orthorhombic intermetallic Y2Pt [#62] (ε_biax = +2% in the (100) plane) was studied in PET-MAD-S 1.6 (machine-learned potential), where its mean atomic volume equals 25 Å^3/atom.
3R-Lu2CCl2 (uniaxial strain ∥ [1-100]: -1%) was studied in rev-vdW-DF2, where its mean atomic volume equals 20 Å^3/atom.
orthorhombic intermetallic Rh3Zn [#44] was studied in MACE-MPA-0 (machine-learned potential), where its mean atomic volume equals 14 Å^3/atom.
orthorhombic Ti3Nb2VGeSi2 [#38] was studied in DFT (PBEsol), where its mean atomic volume equals 15 Å^3/atom.
cubic YP (yttrium(III) phosphide) [#225] was studied in MS-B86bl, where its mean atomic volume equals 23 Å^3/atom. Measurements on YP (Fm-3m) find a volume of 22.69 Å³/atom (diffraction).
tetragonal CuAl2 (copper dialuminide) [#139] was studied in DFT (r2SCAN), where its mean atomic volume equals 14 Å^3/atom. Experiment gives CuAl2 (I4/mcm) a volume of 14.96 Å³/atom (diffraction).
Within DFT (r2SCAN), orthorhombic intermetallic Y3Ni [#63] is found to have a mean atomic volume of 27 Å^3/atom.
Within DFT (PBEsol), tetragonal intermetallic NiRh3Co4 [#99] is found to have a mean atomic volume of 12 Å^3/atom.
Within DFT (r2SCAN), orthorhombic intermetallic Ta3Mo5 [#44] (under 8 GPa) is found to have a mean atomic volume of 16 Å^3/atom.
FeSi2 [C2/m] was studied in DFT (PBEsol), where its mean atomic volume equals 12 Å^3/atom. Experimentally, FeSi2 (P4/mmm) has a volume of 12.47 Å³/atom (diffraction).
Within DFT (PBEsol), tetragonal Au2MnSiSe4 [#121] is found to have a mean atomic volume of 24 Å^3/atom.
Within AM05, tetragonal zirconium platinum palladium silicide (Zr2PtPd3Si4) [#115] is found to have a mean atomic volume of 16 Å^3/atom.
Within hybrid DFT (HSE06), tetragonal Sr2CaPBi [#123] (under 6 GPa) is found to have a mean atomic volume of 31 Å^3/atom.
Within DFT (PBEsol), P4SiSe8 [F-43m] is found to have a mean atomic volume of 23 Å^3/atom.
monoclinic intermetallic Nb4Ru5Ag [#12] was studied in DFT (r2SCAN), where its mean atomic volume equals 16 Å^3/atom.
orthorhombic Ag2Ge4O9 [#29] was studied in HISS, where its mean atomic volume equals 12 Å^3/atom.
Within PET-OMat-S (machine-learned potential), orthorhombic intermetallic Sc3CoAg2 [#65] (ε_biax = +2.4% in the (001) plane) is found to have a mean atomic volume of 19 Å^3/atom.
Ag2TiBr6 [R-3] was studied in rev-vdW-DF2, where its mean atomic volume equals 27 Å^3/atom.
Mg2TiAl [P4/mmm] was studied in MACE-MPA-0 (machine-learned potential), where its mean atomic volume equals 19 Å^3/atom.
triclinic C14H10N4O4 [#2] was studied in r2SCAN+D3(BJ), where its mean atomic volume equals 10 Å^3/atom. Experimentally, it has a volume of 10.53 Å³/atom (298 K, diffraction).
Within r2SCAN+D3(BJ), trigonal titanium tin platinum selenide (TiSnPtSe6) [#156] (uniaxial strain ∥ [1-100]: +1%) is found to have a mean atomic volume of 23 Å^3/atom.
tetragonal BaSb2Nb2O9 [#139] was studied in MACE-MPA-0+D3(BJ) (machine-learned potential), where its mean atomic volume equals 14 Å^3/atom.
Within DFT (PBEsol), tetragonal barium nickel phosphide (Ba2NiP2) [#139] (under 1 GPa) is found to have a mean atomic volume of 29 Å^3/atom.
Within DFT (PBEsol), monoclinic HfTiCSi [#6] (ε_biax = +3% in the (100) plane) is found to have a mean atomic volume of 14 Å^3/atom.
Within DFT (PBEsol), MgAu2Ga [Fm-3m] is found to have a mean atomic volume of 17 Å^3/atom. When MgAu2Ga (P63/mmc) is measured, the volume is 17.91 Å³/atom (297 K, diffraction).
orthorhombic intermetallic Ag9Li [#47] was studied in GFN1-xTB (tight binding), where its mean atomic volume equals 19 Å^3/atom.
Within DFT (r2SCAN), orthorhombic intermetallic Au7Cu2In2 [#71] (ε_biax = -1.5% in the (001) plane) is found to have a mean atomic volume of 18 Å^3/atom.
Within DFT (PBEsol), rhombohedral intermetallic RuCo3Ni3 [#160] (ε_biax = +0.75% in the (0001) plane) is found to have a mean atomic volume of 11 Å^3/atom.
SnSe [I4/m] was studied in hybrid DFT (HSE06), where its mean atomic volume equals 35 Å^3/atom. Experimentally, SnSe (Fm-3m) has a volume of 27.27 Å³/atom (diffraction).
Within DFT (r2SCAN), tetragonal ordered Tl2Cd0.5Hg0.5SiSe4 [#111] is found to have a mean atomic volume of 28 Å^3/atom.
Within DFT (r2SCAN), rhombohedral Hf3TaC2N2 [#166] is found to have a mean atomic volume of 12 Å^3/atom.
Within DFT (PBEsol), trigonal intermetallic Fe2Co3Pt [#164] (uniaxial strain ∥ [0001]: -2.4%) is found to have a mean atomic volume of 11 Å^3/atom.